DFT results

When La2ZnIrO6 (P21/c) is measured, a = 5.592, b = 5.691 Å (powder, 4 K, neutron Rietveld, on the paper's own axes). r²SCAN predicts that La2ZnIrO6 [P21/c] has an a-axis lattice constant of 5.586 Å, a b of 5.749 Å, a lattice parameter c of 9.636 Å, a crystal density of 8.282 g/cm^3, an average nearest-neighbor distance of 2.109 Å and a conventional unit-cell parameter β of 125.1 °.
MGGAC gives LiNbO3-type MgTiO₃ (ε_[11̄00] = +2.25%, uniaxial) (remark: doubtful) an electron effective mass m* of 1.93 m₀.
Experimentally, UNiGa5 (P4/mmm) has a volume of 17.32 Å³/atom (diffraction). LDA gives tetragonal UNiGa₅ [P4/mmm] (remark: not the ground state) a mean atomic volume of 16.2 Å³ per atom.
PET-OMat-S (machine-learned potential) predicts that orthorhombic LaInZnTe₃ [Cmcm] has a mean atomic volume of 34.8 Å³ per atom.
r²SCAN predicts that rhombohedral SnSi₇C₂Ge₆ [R3m] (under biaxial strain of +1.6% in the (0001) plane) has an E_strained − E_unstrained of 6.355 meV/atom and a direction-averaged in-plane stress σip (positive for tension) of 3.307 GPa.
vdW-DF2 predicts that tetragonal CaCoNiSiGe [P4mm] has a density of electronic states g(E) within roughly 0.4 eV on either side of the Fermi level of 0.666 states/eV per atom.
HSE06@PBE gives MgZnSe2 [P3m1] (+4.5% uniaxial strain along [0001]) a calculated direct gap Eg,dir of 2.428 eV.
PBEsol gives orthorhombic CoNiCu₃ [Imm2] (pressure: 10 GPa) an a-axis lattice constant of 2.420 Å, a b of 3.543 Å, a lattice parameter c of 12.18 Å, a crystal density of 9.803 g/cm^3, an average nearest-neighbor distance of 2.408 Å and a d_min(Co–first shell) of 2.391 Å.
r²SCAN gives Ag2CuAl5 [Cmmm] (-0.75% biaxial strain in the (010) plane) a calculated energy gap of 0.00 eV.
PBEsol gives tetragonal Mg₄PbP₂Sb₂ [P4/mmm] a mean atomic volume of 26.4 Å³ per atom.
PBE+U predicts that orthorhombic BaGdMn₄O₇ [Cmc2₁] has an E_f of -2.46 eV per atom.
PBEsol gives hexagonal Co₂B [P6₃/mmc] a bulk modulus B0 of 260 GPa.
r²SCAN predicts that monoclinic Pt₂Sn₃ [P2₁/m] has a d_min(Pt–first shell) of 2.660 Å and a d_max from Pt to its first coordination shell of 3.391 Å.
HSE06 gives CuAg3Mo2Te8 [F222] (+1% biaxial strain in the (010) plane) a calculated energy gap of 0.53 eV.
rev-vdW-DF2 gives monoclinic CrPSe₃ [C2/m] a calculated energy gap of 0.00 eV.
HSE06 gives rhombohedral GaBPAs [R3m] a calculated direct gap Eg,dir of 1.100 eV.
MS-B86bl gives C23H12F3NO6S4 [P-1] an electron effective mass m* of 5.18 m₀.
HSE06 predicts that antifluorite Mg₂C (under biaxial strain of -2.25% in the (001) plane) has a mean atomic volume of 12.6 Å³ per atom.
HSE06 predicts that IrHgSe4 [P2/m] has a calculated energy gap of 0.00 eV.
PET-OMat-S (machine-learned potential) gives Ti3Au2In [P4/mmm] a G_VRH of 50.66 GPa, a Young's modulus (Voigt–Reuss–Hill average) of 132.5 GPa, a single-crystal elastic constant C11 of 152.9 GPa, a single-crystal elastic constant C12 of 89.89 GPa, a single-crystal elastic constant C13 of 93.37 GPa and a single-crystal elastic constant C33 of 180.9 GPa.
PET-OMAD-S (machine-learned potential) gives orthorhombic NbPt [Pmma] ([010]–[001] shear strain: +1.2%) an E_strained − E_unstrained of 0.492 meV/atom and a shear stress component of 0.655 GPa.
PBEsol predicts that Y3Co3Sn [Cmcm] has an isotropic aggregate VS of 2.245 km s⁻¹ and a Debye temperature ΘD from the average sound velocity of 280.3 K.
WC predicts that orthorhombic Zr₂TiGe [Cmcm] has a density of electronic states g(E) within roughly 0.2 eV on either side of the Fermi level of 0.873 states/eV per atom.
PBEsol predicts that monoclinic Y₄Li₄Se₃STe₄ [Pm] (remark: doubtful) has an electron effective mass m* of 0.85 m₀.